Computed values

## TiTaC2 (P4/mmm)
DFT (PBEsol) results
electronic density of states near the Fermi level (within about 0.2 eV): 0.296 states/eV per atom
average Fermi velocity: 6.951 10⁵ m/s

## W₂CoPtP₂ (Pmn2₁, No. 31), -1.5% biaxial strain in the (001) plane
DFT (PBE) results
cell parameter a: 3.903 Å
b-axis length: 5.734 Å
lattice parameter c: 7.139 Å
calculated density: 14.21 g/cm³
average nearest-neighbor distance: 2.261 Å
distance from cobalt to the closest atom in its first coordination shell: 2.177 Å

## CuNi₃In₂ (P6̄m2, No. 187), +1% biaxial strain in the (0001) plane, other dimensions held
DFT (PBEsol) results
energy relative to the unstrained structure: 2.189 meV per atom

## InGaAlP₃ (Imm2, No. 44)
DFT (PBE) results
hole effective mass (harmonic mean over directions): 0.228 m₀
GH: 41.66 GPa
VRH Young's modulus: 104.8 GPa
ν_VRH: 0.258
Vickers hardness (empirical model): 6.291 GPa

## TaVH (Cm, No. 8), -3% biaxial strain in the (001) plane, other dimensions held
DFT (PBEsol) results
electronic density of states near the Fermi level (within about 0.2 eV): 0.576 states/eV per atom
average Fermi velocity: 4.709 10⁵ m/s
energy relative to the unstrained structure: 31.80 meV per atom
average in-plane normal stress (+ tensile, − compressive): -16.03 GPa

## RuAl₂ (I4/mmm, No. 139), -0.5% uniaxial strain along [100]
MACE-MPA-0 (machine-learned potential) results
V/N: 13.8 Å^3/atom

## Sr₃GaN₃ (P6₃/m, No. 176)
PET-OMat-S (machine-learned potential) results
V/N: 19.6 Å^3/atom
observed: volume 19.25 Å³/atom (235 K, diffraction)

## FeNiSi₂O₆ (R3̄, No. 148), +1% biaxial strain in the (0001) plane
DFT (PBE) results
calculated band gap: 0.00 eV

## WVN2 (P3m1)
MACE-MPA-0 (machine-learned potential) results
lowest optical phonon frequency at Γ (imaginary shown as negative): 81.89 cm⁻¹

## α-WO₃ (P4/nmm, No. 129)
MACE-MPA-0 (machine-learned potential) results
V/N: 14.5 Å^3/atom
observed: volume 13.83 Å³/atom (diffraction)

## W₂MoSi₆ (C222, No. 21), +6.75% shear strain between [100] and [001]
PET-OMAD-S (machine-learned potential) results
energy relative to the unstrained structure: 23.85 meV per atom
shear component of the stress tensor: 8.563 GPa

## SiGe (R3̄m, No. 166), +1% biaxial strain in the (0001) plane
GFN1-xTB (tight binding) results
energy relative to the unstrained structure: 2.104 meV per atom
average in-plane normal stress (+ tensile, − compressive): 1.464 GPa

## B₆Sb (R3̄m, No. 166)
PET-OMAD-S (machine-learned potential) results
V/N: 10.2 Å^3/atom

## SiGe₂N₄ (P2₁/m, No. 11), +3% biaxial strain in the (010) plane
mBJ results
CBM effective mass: 0.35 m₀

## PtAu (P4/mmm), +0.5% biaxial strain in the (110) plane
DFT (PBE) results
electronic density of states near the Fermi level (within about 0.2 eV): 0.808 states/eV per atom
average Fermi velocity: 4.837 10⁵ m/s
energy relative to the unstrained structure: 0.208 meV per atom
average in-plane normal stress (+ tensile, − compressive): 0.364 GPa

## Pb₂SSe (P2₁/m, No. 11), +1.2% uniaxial strain along [001]
DFT (PBE) results
remark: doubtful
CBM effective mass: 0.15 m₀

## Al₂TaNbO₈ (Cm, No. 8), +3.6% biaxial strain in the (001) plane
r2SCAN+D3(BJ)-ATM results
V/N: 12.3 Å^3/atom

## KNa₃Mn₄F₁₂ (Pm, No. 6)
DFT (r2SCAN) results
calculated band gap on the k-point mesh, which may exceed the true gap (0 if below 0.1 eV): 3.27 eV

## InS, sheet
DFT (PBE) results
IP: 6.35 eV

## RbKSn₂O₃ (R3̄m, No. 166), +1% biaxial strain in the (0001) plane, other dimensions held
DFT (PBEsol) results
energy relative to the unstrained structure: 1.154 meV per atom
average in-plane normal stress (+ tensile, − compressive): 1.028 GPa

## HfTaSSe3 (P3m1)
r2SCAN+rVV10 results
electronic density of states near the Fermi level (within about 0.4 eV): 0.316 states/eV per atom

## Fe₄Co₃Pt (P4/mmm, No. 123)
DFT-LDA results
net magnetic moment μ: 2.00 μB/atom

## ThCoPb (P6̄2m, No. 189)
DFT (PBEsol) results
electronic density of states near the Fermi level (within about 0.2 eV): 0.358 states/eV per atom

## FePt₂Ni (Cmmm, No. 65)
DFT (PBE) results
net magnetic moment μ: 0.00 μB/atom

## Y₂Al₃N₅ (I4/mmm, No. 139)
DFT (PBE) results
calculated band gap: 0.32 eV

## kyanite (Al₂SiO₅), at 4.5 GPa
DFT (r2SCAN) results
CBM effective mass: 0.42 m₀

## Cs₂GeCl₃I₃ (R3m, No. 160)
SevenNet-l3i5+D3(BJ) (machine-learned potential) results
GH: 4.83 GPa
VRH Young's modulus: 12.89 GPa
elastic tensor component C11: 22.02 GPa
elastic tensor component C12: 11.16 GPa
elastic tensor component C13: 7.72 GPa
elastic tensor component C33: 20.65 GPa

## As₂InB₃N₆ (P3m1, No. 156)
r2SCAN+D3(BJ) results
electronic density of states near the Fermi level (within about 0.4 eV): 0.206 states/eV per atom

## MgHg7O8 (P3m1)
SevenNet-0 (machine-learned potential) results
formation energy: -0.51 eV per atom

## Li₂TaNbO₆ (R3, No. 146), at 6 GPa
DFT (PBEsol) results
hole effective mass (harmonic mean over directions): 2.307 m₀

## La2NiLiSb4 (P-4m2), +2% biaxial strain in the (100) plane, other dimensions held
MACE-MPA-0 (machine-learned potential) results
energy relative to the unstrained structure: 8.319 meV per atom
average in-plane normal stress (+ tensile, − compressive): 2.521 GPa

## SnPbSi2Ge4 (Fmm2)
rSCAN results
electronic density of states near the Fermi level (within about 0.2 eV): 0.022 states/eV per atom